First-principles data

- Sc₅Si₁.₅Ga₁.₅ in P6₃/mcm, configurationally random alloy: r2SCAN volume 20 Å³/atom
- Cr₀.₅Ru₀.₅O₂ in P4₂/mnm, configurationally random alloy: r2SCAN+U volume 10 Å³/atom
- Sc0.75Dy0.25AlO3 in Pnma, random alloy: r2SCAN volume 10 Å³/atom
- tetragonal Sm₂BiO₂ (samarium bismuth oxide) in I4/mmm: r2SCAN volume 21 Å³/atom
- hexagonal CaIn₂P₂ (calcium indium phosphide) in P6₃/mmc: r2SCAN volume 25 Å³/atom [experimental value: volume 24.39 Å³/atom (90 K, diffraction)]
- AgGa₀.₂₃₃Al₀.₇₆₇O₂ in R3̄m, configurationally random alloy: r2SCAN volume 11 Å³/atom
- Mo0.95Zr0.05S2 in R3m, random alloy: r2SCAN+rVV10 volume 18 Å³/atom
- GdTi₀.₁₂₅Sc₀.₈₇₅O₃ in Pnma, configurationally random alloy: r2SCAN+U volume 12 Å³/atom
- Sr4PdTl3 in P4/mmm: r2SCAN volume 32 Å³/atom
- tetragonal Hf₂CuSb₃ (hafnium copper antimonide) in P4̄m2: r2SCAN volume 22 Å³/atom [experimental value: volume 22.03 Å³/atom (diffraction)]
- Nb3TeI4Cl3 in P3m1: r2SCAN+rVV10 volume 29 Å³/atom
- (Y₀.₈₇₅Gd₀.₁₂₅)₂O₃ in Ia3̄, configurationally random alloy: r2SCAN volume 15 Å³/atom